compound  symmetry  method  result  measured
hexagonal Y$_3$Mn$_3$ZnGa$_2$  P-62m, #189  r2SCAN meta-GGA  density 5.71 g/cm³; cohesive energy 3.69 eV/atom; states at Fermi level 0.328 per eV per atom  -
rhombohedral ScFe$_2$Co  R-3m, #166  r2SCAN meta-GGA  energy of formation -0.17 eV/atom  -
hexagonal Li$_2$O  P6$_3$mc, #186  DFT (PBE)  volume 8.3 Å³/atom  Li2O (Fm-3m): volume 8.23 Å³/atom (diffraction)
K2FeAuF6  Fm-3m  r2SCAN with spin-orbit coupling in second variation  orbital moment of the most magnetic atom in r2SCAN -0.011 μB  -
monoclinic LiLuW$_2$O$_8$  P2/c, #13  HSE06 hybrid DFT  volume 11.4 Å³/atom  -
triclinic MnPt$_2$(CN)$_4$  P-1, #2  DFT (PBEsol)  density 6.84 g/cm³; states at Fermi level 0.17 per eV per atom  -
hexagonal YAuZn  P6$_3$/mmc, #194  DFT (PBE)  density 9.28 g/cm³; energy above competing phases 9 meV/atom; cohesive energy 3.48 eV/atom; states at Fermi level 0.71 per eV per atom  -
tetragonal K$_2$UO$_4$  I4/mmm, #139  r2SCAN meta-GGA  energy of formation -2.85 eV/atom  formation enthalpy -1921 kJ/mol (298.15 K, National Bureau of Standards evaluation of thermochemical measurements)
orthorhombic MnAlSi  Amm2, #38  DFT (PBE)  net moment 0.00 μB/atom  -
orthorhombic Na$_2$H(OH)  Pma2, #28  DFT (PBE)  density 1.47 g/cm³; energy above competing phases 31 meV/atom; cohesive energy 2.80 eV/atom  -
hexagonal RbPt$_3$Hg$_4$Bi  P6/mmm, #191  r2SCAN meta-GGA  energy of formation -0.16 eV/atom  -
rhombohedral MgBe$_4$CdAs$_4$  R-3m, #166  HSE06 hybrid DFT  calculated least direct gap 0.71 eV; density 4.38 g/cm³  -